PrKTe<sub>4</sub> (P4/nbm, no. 125) | GGA-PBE | density 5.23 g cm⁻³ | energy relative to the most stable decomposition products 11 meV atom⁻¹
Ni<sub>3</sub>Sb (Pmmn, no. 59), compare: mixture | GGA-PBEsol | PBEsol equilibrium volume 12.40 Å^3/atom | E<sub>form</sub> at the PBEsol level -0.182 eV per atom; vs experiment: volume 13.02 Å³/atom (diffraction), formation enthalpy -75.3 kJ/mol (δ)